When AlBr3 (P21/c) is measured, the volume is 34.16 Å³/atom (293 K, diffraction). Calculations on aluminum bromide (AlBr₃) (space group C2/m, monoclinic) with PET-OMAD-S+D3(BJ) (machine-learned potential) yield a volume per atom of 25.3 A^3/atom.

Calculations on a neutral palladium-on-lanthanum antisite in ThCr2Si2-type LaPd₂As₂ (relative to the pure elements, supercell of 25 atoms) with PET-MAD-S 1.6 (machine-learned potential) yield a defect formation enthalpy ΔH_f of 4.30 eV.

Calculations on RuRhAl2 (space group P4/mmm) with PBE yield a C33 of 344.6 GPa and a C44 of 113.2 GPa.

Calculations on Sc₂GaPO₇ (space group Cm, monoclinic) with PBE (remark: doubtful: it includes the strain energy of another functional's geometry) yield a formation energy of -2.69 eV/atom.

In the lab, HgTe (F-43m) shows an electron affinity of 5.5 eV. Calculations on the (110) surface of HgTe (space group F-43m) (9.2 Å film) with HSE06 yield an electron affinity χ of 4.04 eV.

In experiments on InP (F-43m), the surface energy is 0.86 J/m² (single crystal, (110) face, indentation bend fracture). Calculations on the (10-10) surface of wurtzite InP (space group P63mc) (7.1 Å film) with LDA yield a surface formation energy of 0.68 J/m².

Measurements on In0.5Ga1.5O3 (alloy, monoclinic beta-Ga2O3 type (dominant), C2/m) find a band gap of 4.55 eV (film). With PBE, we obtain for InGa3O6 (space group Cm) a calculated width of the largest electronic gap close to E_F of 1.934 eV and a calculated HOMO-LUMO energy gap ΔE_HL of 1.934 eV.

With PBE, we obtain for the (11-20) surface of NbSiC2 (space group R3m) (9.6 Å film) a density of states within about 0.2 eV of the Fermi energy of 0.328 states/eV per atom.